[rev-vdW-DF2] AgNCO (P21/m) (remark: doubtful): lattice constant a = 3.910 Å; vs lab value: a = 5.474, b = 6.378, c = 3.417 Å (neutron powder diffraction, on the paper's own axes)
[PBEsol+SOC] B2 FeAl, Sb_Al, 1 in 16: density of states within about 0.4 eV of the Fermi level = 1.130 states/eV per atom, net spin moment of the cell = 8.521 μB, largest spin moment on one atom = 0.731 μB, largest orbital moment on one atom, in size = 0.042 μB
[r2SCAN] Ru4Co7Ni (P3m1), Pt_Ru (site 4 of 4), 25% Pt: density of states within about 0.4 eV of the Fermi level = 0.961 states/eV per atom, spin polarisation near the Fermi level = -27.29 %, net spin moment of the cell = 13 μB, largest spin moment on one atom = 1.953 μB
[TPSS] SrPt3P (C2/m), Ar_i⁰, 30-atom cell: density of states within about 0.4 eV of the Fermi level = 0.333 states/eV per atom
[r²SCAN+D4+SOC] AgZn2Ga (P4/mmm), (110) face, 7.2 Å film: work function = 4.4 eV
[MS0] PdAu3Ag5Sn3 (P3m1): density of states within about 0.4 eV of the Fermi level = 0.333 states/eV per atom
[PBEsol] HgZnSeTe (Pmn21) (remark: without LO-TO splitting): highest zone-center phonon frequency = 204 cm-1
[SG4] InAlAsSb (Pmn21), (100) face, 6.5 Å film: ionization energy = 5.1 eV
[MACE-MPA-0 (machine-learned potential)] Nb8Sn (I4/mmm), (110) face, 13.9 Å film: surface energy = 2.3 J/m2
[HSE06] MnIn2GeO6 (R3), Cu_Mn, 1 in 4: calculated gap between filled and empty levels = 1.089 eV, net spin moment of the cell = 16 μB, largest spin moment on one atom = 4.561 μB
[DD-r²SCANH] Ga2AlPAs2 (C2): calculated widest gap near the Fermi level = 2.241 eV, calculated gap between filled and empty levels = 2.241 eV
[BEEF-vdW] Rb2KNaPb4Sb4 (Cm) (remark: doubtful: it includes the strain energy of another functional's geometry): energy of mixing from RbKPb2Sb2 and RbNaPb2Sb2 in the P3m1 structure = 5.563 meV/atom
[r²SCAN+D3(BJ)] CuAl2O4 (Fd-3m), Ir_Al, 6.25% Ir (remark: doubtful: the cells may differ in a second way, such as a distortion that only some of them made, so their differences needn't come from the stated change): density of states within about 0.4 eV of the Fermi level = 0.345 states/eV per atom
[SOGGA11] TiSi3TaC5 (P3m1), neutral C vacancy (site 1 of 5), 40-atom cell: density of states within about 0.4 eV of the Fermi level = 0.206 states/eV per atom
[r²SCAN+D3(BJ)] TiTaW (P3m1): density of states within about 0.2 eV of the Fermi level = 0.998 states/eV per atom, mean Fermi velocity = 3.528 10⁵ m/s
[r2SCAN] Ti8MnCu3 (P4/mmm): density of states within about 0.4 eV of the Fermi level = 0.929 states/eV per atom
[HSE06] Sr3InO (Pm-3m), Si_In, 1 in 7 (remark: doubtful: it includes the strain energy of another functional's geometry): substitution energy = 0.0 eV
[HSE06] CmAs (Fm-3m), (001) face, 11.6 Å film (remark: doubtful: it includes the strain energy of another functional's geometry): surface energy = 0.6 J/m2
[PBEsol] NaTlO2 (P63/mmc), Hg_Na, 1 in 8: calculated gap between filled and empty levels = 0.000 eV
[LDA] ScMo2Al4 (I4/mmm), (101) surface, 8.2 Å film: density of states within about 0.2 eV of the Fermi level = 0.666 states/eV per atom
[r²SCAN-L] YAgSSe (P21), As_Se, 1 in 8 (remark: doubtful: it includes the strain energy of another functional's geometry): substitution energy = 2.1 eV
[HSE06] Sr2Ca2SiGe3N4 (Pm): density of states within about 0.4 eV of the Fermi level = 0.156 states/eV per atom
[r2SCAN] Ca2Pd4InSn (P-3m1), (10-10) face, 11.8 Å film: mean distance to the nearest neighbour = 2.746 Å, distance between the film's outermost nuclei = 10.17 Å, shortest distance between two atoms = 2.638 Å
[r²SCAN+rVV10] Fe3Co4Ge (P4/mmm), Pt_Co, 1 in 16: density of states within about 0.4 eV of the Fermi level = 0.390 states/eV per atom, spin polarisation near the Fermi level = -25.25 %, net spin moment of the cell = 63.05 μB, largest spin moment on one atom = 3.195 μB